{"compound": "FeGeS", "space_group": "P21/c", "method": "DFT (r2SCAN)", "volume [Å³/atom]": 14}
{"compound": "B2S3", "space_group": "R-3c", "method": "DFT (r2SCAN)", "volume [Å³/atom]": 19, "experimental value": "B2S3 (P21/c): volume 20.04 Å³/atom (diffraction)"}
{"compound": "B1 Cs1 F2 O1", "space_group": "No. 36", "method": "DFT (r2SCAN)", "volume [Å³/atom]": 17}
{"compound": "Ca1 O1 Se1 Zn1", "space_group": "No. 186", "method": "DFT (r2SCAN)", "volume [Å³/atom]": 19}
{"compound": "cotunnite-type PbBr2", "space_group": "Pnma", "method": "r²SCAN+rVV10", "volume [Å³/atom]": 30, "experimental value": "volume 30.32 Å³/atom (diffraction)"}
{"compound": "hafnium nickel phosphide Hf2NiP", "space_group": "No. 11", "method": "DFT (r2SCAN)", "volume [Å³/atom]": 16}
{"compound": "cesium scandium oxide CsScO2", "space_group": "No. 33", "method": "DFT (r2SCAN)", "volume [Å³/atom]": 21}
{"compound": "As1 C1 Mg3", "space_group": "No. 221", "method": "DFT (PBE)", "volume [Å³/atom]": 17}
{"compound": "aluminium sulphide", "space_group": "No. 9", "method": "DFT (r2SCAN)", "volume [Å³/atom]": 21}
{"compound": "intermetallic Cs3MgGa8", "space_group": "No. 119", "method": "DFT (PBEsol)", "volume [Å³/atom]": 27}
{"compound": "B2 Ga1 O12 P3", "space_group": "No. 82", "method": "DFT (r2SCAN)", "volume [Å³/atom]": 12}
{"compound": "K2CuNbS4", "space_group": "C2", "method": "DFT (r2SCAN)", "volume [Å³/atom]": 26, "experimental value": "K2CuNbS4 (Fddd): volume 26.50 Å³/atom (diffraction)"}